Calculated properties

compound  symmetry  case  observed  method  remark  result
tetragonal ZrSnSe<sub>2</sub>S<sub>2</sub>  P-4  +0.8% biaxial strain parallel to (110)  -  r2SCAN  doubtful  reciprocal of the direction-averaged inverse hole effective mass 1.579 mₑ
monoclinic copper germanium selenide (Cu<sub>2</sub>GeSe<sub>3</sub>)  Cc  -  volume = 21.48 Å³/atom (293 K, diffraction)  PBEsol  -  mean atomic volume 21 Å³ per atom
monoclinic HfZr<sub>3</sub>N<sub>4</sub>  C2/m  -  -  rev-vdW-DF2  -  mean density of states in a window of roughly ±0.2 eV centred on E<sub>F</sub> 0.320 states/eV per atom
tetragonal Ag<sub>5</sub>CuO<sub>2</sub>Te  P4/mmm  -  -  MACE-MPA-0 (machine-learned potential)  -  K<sub>0</sub> 58 GPa
Mg3Zn4Si2  P-62m  -  -  PBEsol  -  K<sub>0</sub> 74 GPa
tetragonal Ta<sub>5</sub>WMn<sub>4</sub>  P4/mmm  under 3 GPa  -  r2SCAN  -  mean atomic volume 15 Å³ per atom
hexagonal Cu<sub>6</sub>SbSn  P-6m2  -  -  SevenNet-l3i5 (machine-learned potential)  -  formation energy 0.0 eV per atom
triclinic C<sub>14</sub>H<sub>12</sub>N<sub>2</sub>O<sub>4</sub>  P-1  under 6 GPa  -  r²SCAN+D3(BJ)  -  calculated bandgap energy 2.3 eV
rhombohedral Ti<sub>3</sub>Nb<sub>3</sub>Pt<sub>2</sub>  R32  -  -  HSE06  -  mean density of states in a window of roughly ±0.2 eV centred on E<sub>F</sub> 0.377 states/eV per atom
orthorhombic CsGeI<sub>2</sub>Br  Pmmm  -  -  r2SCAN  -  calculated bandgap energy 1.8 eV
trigonal Sn<sub>5</sub>SiGe<sub>6</sub>  P3m1  -2% biaxial strain parallel to (0001)  -  PBEsol  -  mean atomic volume 26 Å³ per atom
Y2GaAlN4  C2/m  +0.5% uniaxial strain along [010]  -  HSE06  -  largest N–ligand distance in the first coordination shell 2.352 Å; average lateral strain -0.180 %
Heusler MnCo<sub>2</sub>Ge  -  -3% biaxial strain parallel to (001)  unstrained MnCo2Ge (L21 Heusler, Fm-3m): band gap = 0 eV (metallic, no gap)  r2SCAN  -  calculated bandgap energy 0.0 eV
In8P3Sb5  P3m1  -  -  PET-OMAD-S (machine-learned potential)  -  elastic constant C<sub>44</sub> 18.37 GPa; Hill-averaged Poisson ratio 0.310; empirically predicted hardness H<sub>V</sub> 3.093 GPa; v<sub>L</sub> (polycrystal) 3.701 km s⁻¹; transverse sound velocity v<sub>t</sub> of the polycrystalline aggregate 1.942 km s⁻¹; Debye temperature (elastic) 205.9 K
tetragonal FePt<sub>6</sub>Hg  P4/mmm  at the lattice parameters of FePt<sub>6</sub>Zn  -  rSCAN  -  calculated bandgap energy 0.0 eV
rhombohedral La<sub>4</sub>Te<sub>3</sub>  R-3m  -  -  HSE06  -  calculated bandgap energy 0.0 eV
Sc3TiSn2N2  P3m1  -1.6% biaxial strain in the (0001) plane  -  HSE06  -  mean atomic volume 16 Å³ per atom
NiVO4  P2/c  -  -  PET-OMat-S (machine-learned potential)  -  mean atomic volume 10 Å³ per atom
Ti6CoAu  I4/mmm  -  -  r2SCAN  -  elastic constant C<sub>33</sub> 156.8 GPa; elastic constant C<sub>44</sub> 79.56 GPa; Hill-averaged Poisson ratio 0.323; v<sub>L</sub> (polycrystal) 5.474 km s⁻¹; transverse sound velocity v<sub>t</sub> of the polycrystalline aggregate 2.801 km s⁻¹; Debye temperature (elastic) 371.3 K
hexagonal PdAg<sub>3</sub>  P6<sub>3</sub>/mmc  -  -  HSEsol  -  mean density of states in a window of roughly ±0.2 eV centred on E<sub>F</sub> 0.230 states/eV per atom
CoPtNi2Si4  I4mm  -1.2% biaxial strain in the (001) plane  -  HSE06  -  calculated bandgap energy 0.0 eV
Zn2In2GaGe  P1  -0.8% biaxial strain in the (001) plane  -  HSE06  doubtful: this method may have relaxed the cell to another structure than the given one  mean atomic volume 20 Å³ per atom
Sb3Te4  P63/m  -  -  r²SCAN+SOC  doubtful: it includes the strain energy of another functional's geometry  formation energy 0.1 eV per atom
tetragonal ZrFe<sub>4</sub>Al<sub>8</sub>  I4/mmm  under 5 GPa  -  PBEsol+DMFT  -  calculated bandgap energy 0.0 eV